Computed values

Pb₂Cd₂SeTe₃ (Pm, monoclinic) by r²SCAN → mean atomic volume 34.9 Å3/atom
Au₂AgSn₂ (P3m1, trigonal) by GGA-PBEsol → mean atomic volume 21.7 Å3/atom
Co₃PtSi₄ (R3, rhombohedral) by GFN1-xTB (tight binding) → mean atomic volume 12.6 Å3/atom
InSn (P4/mmm, tetragonal), 3 GPa by r²SCAN → mean atomic volume 25.4 Å3/atom
BaAuAgGe₂ (F222, orthorhombic) by PET-OMat-S (machine-learned potential) → mean atomic volume 23.6 Å3/atom
Si2GeSn (R3m), +1.6% biaxial strain in the (0001) plane by GGA-PBEsol → mean atomic volume 24.5 Å3/atom
Li₂PbGeCl₆ (R3, rhombohedral) by HSE → mean atomic volume 25.7 Å3/atom
In₂NP (P3m1, trigonal), 1.5 GPa by BEEF-vdW → mean atomic volume 20.8 Å3/atom
rock-salt MgSe (Fm3̄m, cubic) by r²SCAN → mean atomic volume 20.4 Å3/atom
PdSb2 (Fm-3m) by r²SCAN → mean atomic volume 23.9 Å3/atom; vs experiment: PdSb2 (Pa-3): volume 22.45 Å³/atom (diffraction)
MgHg3S2Te2 (R3m) by vdW-DF2 → mean atomic volume 34.0 Å3/atom
In₂Al₃P₅ (I4̄m2, tetragonal), 1 GPa by GGA-PBEsol → mean atomic volume 22.0 Å3/atom
CsZn₄BiAs₂ (P4/mmm, tetragonal), 1.5 GPa by GGA-PBEsol → mean atomic volume 23.4 Å3/atom
Ba₄Po₃S (Pm3̄m, cubic) by r²SCAN → mean atomic volume 43.6 Å3/atom
wurtzite CdSe (P6₃mc, hexagonal), 6 GPa by GGA-PBEsol → mean atomic volume 25.8 Å3/atom; vs experiment: CdSe (P63mc) at ambient pressure: volume 28.05 Å³/atom (diffraction)
FeB-type HfB (Pnma, orthorhombic) by GGA-PBEsol → mean atomic volume 12.7 Å3/atom
Ba₂H₂O₂ClBr (P3m1, trigonal) by GGA-PBEsol → mean atomic volume 22.0 Å3/atom
CsAlSi (P6₃/mmc, hexagonal) by vdW-DF3-opt2 → mean atomic volume 32.1 Å3/atom
Nb₃Rh (Pm3̄n, cubic) by HSE → mean atomic volume 16.8 Å3/atom; vs experiment: volume 16.73 Å³/atom (diffraction)
In₅NP₄ (R3m, rhombohedral), -3% uniaxial strain parallel to [0001] by r²SCAN → mean atomic volume 23.3 Å3/atom
Zr2TiCu (P4/mmm) by PET-MAD-S 1.6 (machine-learned potential) (remark: doubtful: it relaxed to a cell whose proportions differ from the given one's by over 8%) → mean atomic volume 18.9 Å3/atom
MgAu₂F₈ (C2/m, monoclinic), (001) biaxial strain, ε = -1.5% by r2SCAN+D3(BJ) → mean atomic volume 13.3 Å3/atom; vs experiment: unstrained MgAu2F8 (P21/c): volume 14.02 Å³/atom (diffraction)
IrSiGe (Pmn2₁, orthorhombic) by PET-OMat-S (machine-learned potential) → mean atomic volume 16.6 Å3/atom
CsRbAs₂F₈ (C2, monoclinic) by DFT-LDA → mean atomic volume 17.8 Å3/atom